[PBE+D3] PbZn5S6 (lead zinc sulfide) (space group P3m1, #156): electron band mass = 0.91 mₑ
[LDA] ordered WS1.5Se0.5, two-dimensional structure (remark: doubtful): ionisation energy = 5.99 eV
[PBEsol+U] CrCoS2Br2, two-dimensional structure: computed band-gap energy = 0.00 eV
[GGA-PBEsol] ordered W0.5Mo0.5Pt (space group Pm, #6), +4.5% axial strain in the [001] direction: V/N = 15.3 Å³ per atom
[PBE0@PBE] La2YLuO6 (space group Pm), -3% uniaxial strain along [001], other dimensions held: computed band-gap energy = 6.65 eV
[GGA-PBEsol] Sc2RuAlO6 (scandium ruthenium aluminum oxide) (space group C2/m, #12), at 12 gigapascals: cell parameter a = 5.621 angstrom, b = 4.982 angstrom, unit-cell parameter c = 7.361 angstrom, volumetric mass density = 5.070 g/cm³, average nearest-neighbor distance ⟨dNN⟩ = 1.877 angstrom, mean distance between the Sc site and its first-shell neighbors = 2.052 angstrom
[GFN1-xTB (tight binding)] GeSi7C7Sn (space group P3m1, #156) (remark: without LO-TO splitting): highest optical phonon frequency at Γ = 855 cm^-1
[LDA] MnFeGaAs (space group P21), +2.25% biaxial strain in the (010) plane, other dimensions held: net spin moment = 0.82 μ_B/atom
[GGA-PBE] intermetallic FeCoNi (space group I4mm, #107), (100)-plane biaxial strain: -2%: net spin moment = 1.62 μ_B/atom [lab value: unstrained Fe0.333Co0.333Ni0.333 (alloy, Fm-3m): saturation moment per atom 1.702 μB (5 K, SQUID magnetometry)]
[GGA-PBE] rock-salt hafnium mononitride (space group Fm-3m, #225), (001)-plane biaxial strain: +3%: V/N = 12.3 Å³ per atom [lab value: unstrained HfN (Fm-3m): volume 11.53 Å³/atom (diffraction)]
[r²SCAN] tetragonal BaO2 (space group I4/mmm): lowest zone-center optical phonon frequency (negative if imaginary) = 169.1 cm^-1
[MACE-MPA-0 (machine-learned potential)] zinc-blende ZnSe (space group F-43m), on the lattice of MnSe (remark: without LO-TO splitting): highest optical phonon frequency at Γ = 151 cm^-1 [lab value: unstrained ZnSe (zinc blende, F-43m): highest zone-centre phonon 205 cm⁻¹ (powder, 300 K, Raman scattering)]